* trigonal Mo2S3Se in P3m1: HSE06@PBE calculated bandgap energy 1.3 eV; vs observed: Mo2S3Se (alloy, P63/mmc): optical gap 1.79 eV (1 layer, photoluminescence)
* trigonal Cu3In4Ni5 in P3m1: LDA calculated bandgap energy 0.0 eV
* PbFCl-type CaClF: r2SCAN+D3(BJ) calculated bandgap energy 6.3 eV
* monoclinic C2Hf3N2Nb in Cm: PBE calculated bandgap energy 0.0 eV